{"compound": "rhombohedral Au3K3Sb2", "space_group": "#166", "method": "HSE06", "magnetic moment per atom [μB/atom]": 0.00}
{"compound": "trigonal Pb7TaS2", "space_group": "#164", "method": "r2SCAN+rVV10", "magnetic moment per atom [μB/atom]": 0.00}
{"compound": "rhombohedral tungsten(VI) oxide (WO3)", "space_group": "#161", "method": "r2SCAN+rVV10", "magnetic moment per atom [μB/atom]": 0.00}
{"compound": "2H-strontium cobaltite", "experiment": "SrCoO3 (cubic perovskite, Pm-3m): saturation moment per atom 0.5 μB", "method": "r2SCAN+U", "remark": "the magnetic order is undecided", "magnetic moment per atom [μB/atom]": 0.20}
{"compound": "orthorhombic strontium stannate", "space_group": "#62", "method": "r2SCAN+rVV10", "magnetic moment per atom [μB/atom]": 0.00}
{"compound": "Mn6Pt9Ga4", "space_group": "P4/mmm", "method": "r²SCAN", "magnetic moment per atom [μB/atom]": 0.00}
{"compound": "monoclinic EuCs4Si2Te6", "space_group": "#5", "method": "PBE", "magnetic moment per atom [μB/atom]": 0.54}
{"compound": "cubic NpLiF6", "space_group": "#225", "method": "r²SCAN", "remark": "the magnetic order is undecided", "magnetic moment per atom [μB/atom]": 0.25}
{"compound": "hexagonal vanadium monoxide (VO)", "space_group": "#189", "method": "r²SCAN", "magnetic moment per atom [μB/atom]": 0.00}
{"compound": "tetragonal Cu3CoLa2Si4", "space_group": "#134", "method": "r²SCAN", "magnetic moment per atom [μB/atom]": 0.00}
{"compound": "BaHgSe2", "space_group": "I4/mcm", "method": "r2SCAN+rVV10", "magnetic moment per atom [μB/atom]": 0.00}
{"compound": "rhombohedral Rh4Mn3Sb", "space_group": "#166", "method": "r2SCAN+rVV10", "magnetic moment per atom [μB/atom]": 1.75}
{"compound": "PaBiSb", "space_group": "P4/nmm", "method": "r2SCAN+rVV10", "magnetic moment per atom [μB/atom]": 0.00}
{"compound": "cubic ThLiTe2", "space_group": "#225", "method": "PBE", "magnetic moment per atom [μB/atom]": 0.00}
{"compound": "cubic CrK2Cl6", "space_group": "#225", "method": "r2SCAN+U", "remark": "the magnetic order is undecided", "magnetic moment per atom [μB/atom]": 0.22}
{"compound": "orthorhombic Be2NH", "space_group": "#33", "method": "r²SCAN", "magnetic moment per atom [μB/atom]": 0.00}
{"compound": "orthorhombic Ir4U3Ge4", "space_group": "#71", "method": "PBEsol", "magnetic moment per atom [μB/atom]": 0.00}
{"compound": "cubic MoNaRb2F6", "space_group": "#225", "method": "PBE", "magnetic moment per atom [μB/atom]": 0.00}
{"compound": "hexagonal BeLiGe", "space_group": "#187", "method": "r²SCAN", "magnetic moment per atom [μB/atom]": 0.00}
{"compound": "LaNi4B", "space_group": "P6/mmm", "method": "PBE", "magnetic moment per atom [μB/atom]": 0.00}
{"compound": "orthorhombic rhodium oxyhydroxide (RhO2H)", "space_group": "#58", "method": "PBE+D3", "magnetic moment per atom [μB/atom]": 0.00}
{"compound": "orthorhombic Tl2La", "space_group": "#74", "method": "r²SCAN", "magnetic moment per atom [μB/atom]": 0.11}
{"compound": "monoclinic BiAc4O4Br", "space_group": "#12", "method": "r²SCAN", "magnetic moment per atom [μB/atom]": 0.00}
{"compound": "BaSe", "space_group": "Pm-3m", "method": "HSEsol", "magnetic moment per atom [μB/atom]": 0.00}
{"compound": "monoclinic MoTaTe4", "space_group": "#6", "method": "r2SCAN+rVV10", "magnetic moment per atom [μB/atom]": 0.00}
{"compound": "orthorhombic HfCuKTe2S", "space_group": "#63", "method": "r2SCAN+rVV10", "magnetic moment per atom [μB/atom]": 0.00}
{"compound": "monoclinic ditellurium chloride (Te2Cl)", "space_group": "#12", "method": "r²SCAN", "magnetic moment per atom [μB/atom]": 0.00}
{"compound": "monoclinic indium molybdate (In2Mo3O12)", "space_group": "#5", "method": "PBE", "magnetic moment per atom [μB/atom]": 0.00}
{"compound": "rhombohedral In2Ir3S2", "space_group": "#166", "method": "r²SCAN", "magnetic moment per atom [μB/atom]": 0.00}
{"compound": "Ca3TeO6", "space_group": "R3", "method": "r²SCAN", "magnetic moment per atom [μB/atom]": 0.00}
{"compound": "orthorhombic Ir6Mn6V", "space_group": "#65", "method": "r²SCAN", "remark": "the magnetic order is undecided", "magnetic moment per atom [μB/atom]": 0.00}
{"compound": "orthorhombic Sn2Nb", "space_group": "#70", "method": "r²SCAN", "magnetic moment per atom [μB/atom]": 0.00}